{"compound": "β-SnS", "space_group": "Cmcm", "expt.": "SnS (Pnma): volume 24.31 Å³/atom (diffraction)", "method": "HSE06+D3", "volume per atom [Å³ per atom]": 22.6}
{"compound": "La3Rh7As4", "space_group": "C2/m", "system": "(2 0 -1) surface", "method": "r2SCAN meta-GGA", "surface energy σ [J/m2]": 1.08}
{"compound": "NiAs-type PtSb", "space_group": "P63/mmc", "method": "r2SCAN meta-GGA", "K0 [GPa]": 137}
{"compound": "Pd13B2", "space_group": "P-1", "system": "(0 0 1) surface", "method": "r2SCAN meta-GGA", "surface energy σ [J/m2]": 1.68}